First-principles data

crystal & space group & case & method & cell volume per atom [Å³/atom] & experiment \\
\hline
Ga4AlP4As & Imm2 & +1.6% biaxial strain in the (001) plane & PET-OMat-S (machine-learned potential) & 21.8 & - \\
gallium(III) nitride (GaN) & - & - & PBE & 11.9 & volume 11.52 Å³/atom (diffraction) \\
AlGa₅N₆ & P3m1 & ε_biax = -1.2% in the (10-10) plane & GFN1-xTB (tight binding) & 12.7 & - \\
CaFeSi2O6 & C2/c & -2.25% uniaxial strain along [001] & r2SCAN & 11.1 & unstrained CaFeSi2O6 (C2/c): volume 11.23 Å³/atom (100 K, diffraction) \\